DFT results

Calculations on Co₂₃Hf₆ (Fm3̄m) with r2SCAN yield a DOS at EF of 0.69 per eV per atom.
With HSE06, we obtain for PbAg₃Br₂F₆ (C2/m) a maximum absolute site-projected moment within Ag spheres of 0.33 μB and a maximum absolute site-projected moment within Br spheres of 0.14 μB.
With r2SCAN, we obtain for MnWY₂Si₂C (Cm) a magnetization M of 0.0 μ_B/atom.
With r2SCAN, we obtain for ScSr₂TeO₆ (R3̄) a mean Bader effective charge QB of Sr of 1.63 e, a mean Bader effective charge QB of Sc of 2.06 e, a mean Bader effective charge QB of Te of 2.81 e and a mean Bader effective charge QB of O of -1.36 e.
Calculations on ZnPtRhNi (F4̄3m) with r2SCAN yield a cell volume per atom of 13 Å^3/atom.
With r2SCAN, we obtain for Li₂CuO₂ (lithium cuprate) (C2/m) a cell volume per atom of 9 Å^3/atom. Experiment gives Li2CuO2 (Immm) a volume of 9.85 Å³/atom (diffraction).
Calculations on RuAsSe (P21/c) with HSE06 yield a computed band gap of 1.2 eV.
Calculations on YAuGa (Imm2) with r2SCAN yield an Y 4d partial density of states at the Fermi level per eV per Y atom of 0.53, an Au 5d partial density of states at the Fermi level per eV per Au atom of 0.045, a Ga 4s partial density of states at the Fermi level per eV per Ga atom of 0.015 and a Ga 4p partial density of states at the Fermi level per eV per Ga atom of 0.16.
Calculations on Y₂Sb (P4/nmm) with r²SCAN+rVV10 yield a d(log moment)/d(log volume) of 2.02 and a bulk modulus B of 65.8 GPa.
Calculations on RhRu₂YB₂ (Cmmm) with r2SCAN yield a C44 of 92.4 GPa, a C55 of 125 GPa and a C66 of 123 GPa.
With r²SCAN+U, we obtain for Rb(UO₂)₂(C₂O₄)₂(OH)·2H₂O (P2₁/m) a nearest-neighbour H–O distance of 0.96 Å, a nearest-neighbour C–O distance of 1.25 Å, a nearest-neighbour U–O distance of 1.77 Å and a nearest-neighbour Rb–O distance of 2.92 Å.
With r²SCAN+SOC, we obtain for CuSc2InS4 (Cmcm) a band gap Eg including spin-orbit coupling (r2SCAN) of 0.28 eV.
With r²SCAN+rVV10, we obtain for NbCs₂I₄Cl₂ (I4/mmm) a cell volume per atom of 39 Å^3/atom.
With r2SCAN, we obtain for Al₂RhLa (Cmcm) an unscreened plasma frequency of 3.78 eV, a Fermi-surface rms average of vF of 4.75 ×10⁵ m/s, a resistivity–mean free path product (ρλ) of 17.5 ×10⁻¹⁶ Ω m², a lowest Drude plasma frequency of 3.55 eV, a maximum plasma energy ħω_p of 3.90 eV and a ρ × λ (best axis) of 17.0 ×10⁻¹⁶ Ω m².
With r²SCAN+rVV10, we obtain for C₃₂H₂₈N₂O₆S₂ (P1̄) a cell volume per atom of 9 Å^3/atom.
Calculations on CdLi₂Cs₂Cl₆ (C2/m) with r²SCAN+rVV10 yield an effective mass of holes in the c direction of 0.73 mₑ and a hole eff. mass (b direction) of 5.3 mₑ.